Calculated properties

Q: What does DFT (r2SCAN) give for neutral C_i in Cr8Ru (space group I4/mmm) (simulation box of 27 atoms)?
A: The density of states within about 0.4 eV of the Fermi energy is 0.900 states/eV per atom.

Task: estimate the BLYP result for an YNbO4(010) slab (space group P2/c) (10.8 Å thick layer) (remark: doubtful: it includes the strain energy of another functional's geometry).
Answer: γ_surf 1.06 J m-2

Q: What does DFT (r2SCAN) give for Ru_Rh in RhIrAl4 (space group P4/mmm) (1 in every 4 substituted)?
A: The energy of substitution is 0.43 eV.

Task: estimate the r2SCAN+rVV10 result for Ni substituting for Fe in FeSi (space group Pm-3m) (1 in 16).
Answer: energy of substitution 0.54 eV

Q: What does r2SCAN+D3(BJ) give for a Sr3Al2Ge4(110) slab (space group C2/m) (3.9 Å thick layer)?
A: The γ_surf is 0.94 J m-2.

Q: What does r2SCAN+rVV10 give for Ti2CoNi (space group Amm2)?
A: The density of states within about 0.4 eV of the Fermi energy is 0.750 states/eV per atom.

Q: What does DFT (r2SCAN) give for Mg_Ga (site 3 of 5) in In2Ga5P3Sb4 (space group P1) (1 in every 15 substituted)?
A: The a is 4.219 angstrom, the cell parameter along the b axis is 4.219 angstrom, the c-axis length is 24.47 angstrom, the average distance from the dopant site to its 4 nearest neighbors is 2.711 angstrom and the volumetric strain based on volume per atom is 0.536 %.

Task: estimate the r2SCAN+SOC result for a WMo2Si6(010) slab (space group Fmmm) (7.8 Å thick layer).
Answer: WF 4.57 eV

Q: What does DFT (r2SCAN) give for a Hf2Sb(001) slab (space group I4/mmm) (18.9 Å thick layer)?
A: The average distance from each atom to its closest neighbor is 3.011 angstrom, the z_max − z_min of the slab's atomic positions is 17.21 angstrom and the minimum distance between any two atoms is 2.979 angstrom.

Task: estimate the DFT (PBEsol) result for Zn substituting for Cu in HfPt6Cu (space group P4/mmm) (1 in 4).
Answer: energy of substitution -1.05 eV

Q: What does r2SCAN+rVV10 give for a BaRuPtO6(11-20) slab (space group P312) (7.9 Å thick layer)?
A: The maximum site-projected spin moment is 0.870 Bohr magnetons.

Q: What does vdW-DF3-opt1 give for TaPt2Se2S3Te (space group Cm)?
A: The density of states within about 0.4 eV of the Fermi energy is 0.304 states/eV per atom.

Task: estimate the hybrid DFT (HSE06) result for Cl_S (site 7 of 7) in Mg3Pb5S7Se (space group Cm) (1 in every 21 substituted) (remark: doubtful: it includes the strain energy of another functional's geometry).
Answer: energy of substitution -0.14 eV

Q: What does GAM give for an InGaNSb(100) slab (space group Pmn2_1) (11.5 Å thick layer)?
A: The electron affinity χ is 4.22 eV.

Task: estimate the DFT (LDA) result for LaYTa2O8 (space group C2) (remark: doubtful: it includes the strain energy of another functional's geometry).
Answer: enthalpy of formation -3.60 eV/atom

Task: estimate the optB88-vdW result for neutral V_Mg in MgPd4In3 (space group I4/mmm) (simulation box of 32 atoms).
Answer: density of states within about 0.4 eV of the Fermi energy 0.371 states/eV per atom

Q: What does DFT (PBEsol) give for Br_Cl in a sheet of LiO2Cl (1 in every 8 substituted) (remark: doubtful)?
A: The IP is 5.19 eV.

Q: What does DFT (LDA) give for Sb_Sn (next to 1 Ge, 1 Si and 2 Sn) in Sn3Ge5Si6 (space group P1) (1 in every 6 substituted)?
A: The calculated HOMO-LUMO gap is 0.000 eV.

Task: estimate the DFT (PBEsol) result for a MnAu3(0001) slab (space group P6_3/mmc) (9.4 Å thick layer) (remark: not the ground state).
Answer: WF 4.90 eV

Q: What does SevenNet-0+D3(BJ) (machine-learned potential) give for a MgBi2O4(010) slab (space group C2/m) (5.0 Å thick layer)?
A: The γ_surf is 1.20 J m-2.

Task: estimate the r2SCAN+SOC result for a WRh3(10-11) slab (space group P6_3/mmc) (9.6 Å thick layer).
Answer: calculated band gap 0.00 eV

Q: What does AM05 give for a W2Co(101) slab (space group I4/mcm) (9.2 Å thick layer)?
A: The density of states within about 0.2 eV of the Fermi energy is 1.035 states/eV per atom.

When BaSbO2Cl (Cmcm) is measured, the volume is 20.63 Å³/atom (diffraction).
Q: What does r2SCAN+D3(BJ) give for BaSbO2Cl (space group Cmcm)?
A: The atomic volume is 20.7 Å3/atom.

Task: estimate the OFR2 result for Ta_Ca (next to 6 Ge) in CaInGe (space group P6_3/mmc) (1 in every 12 substituted).
Answer: density of states within about 0.4 eV of the Fermi energy 0.311 states/eV per atom